Calculated properties

Calculations on Sn2Cu2Sr (C2/m) with r2SCAN yield a stiffness coefficient c46 of 6.2 GPa.

Calculations on InPd3Ti (C2/c) with r2SCAN yield a stiffness coefficient c44 of 45.4 GPa, a stiffness coefficient c55 of 33.5 GPa, a stiffness coefficient c66 of 57.5 GPa, a stiffness coefficient c15 of 16.3 GPa, a stiffness coefficient c25 of -26.5 GPa and a stiffness coefficient c35 of -8.3 GPa.

Calculations on C12H10Cu2N4O8 (P2_1/c) with r2SCAN+rVV10 yield a stiffness coefficient c46 of -3.3 GPa.

With r2SCAN, we obtain for Ru4LaSb12 (Im-3) a stiffness coefficient c11 of 208 GPa, a stiffness coefficient c12 of 51.9 GPa and a stiffness coefficient c44 of 45.4 GPa. When it is measured, the C11 is 167.6 GPa (single crystal, 77 K, ultrasound).

Calculations on NbCeBa2O6 (C2/m) with r2SCAN+U yield a stiffness coefficient c46 of -3.8 GPa.

Calculations on Ni2Co7La3 (R-3m) with r2SCAN yield a stiffness coefficient c11 of 173 GPa, a stiffness coefficient c12 of 103 GPa, a stiffness coefficient c13 of 58.5 GPa, a stiffness coefficient c33 of 161 GPa, a stiffness coefficient c44 of 24.3 GPa and a stiffness coefficient c14 of 0.7 GPa.

Calculations on Tb3Si2O6Cl5 (C2/m) with r2SCAN yield a stiffness coefficient c44 of 17.0 GPa, a stiffness coefficient c55 of 41.9 GPa, a stiffness coefficient c66 of 16.7 GPa, a stiffness coefficient c15 of -1.5 GPa, a stiffness coefficient c25 of -2.6 GPa and a stiffness coefficient c35 of 0.5 GPa.

With r2SCAN, we obtain for PtGe4 (Ccce) a stiffness coefficient c11 of 180 GPa, a stiffness coefficient c12 of 65.8 GPa, a stiffness coefficient c13 of 41.1 GPa, a stiffness coefficient c22 of 152 GPa, a stiffness coefficient c23 of 78.5 GPa and a stiffness coefficient c33 of 165 GPa.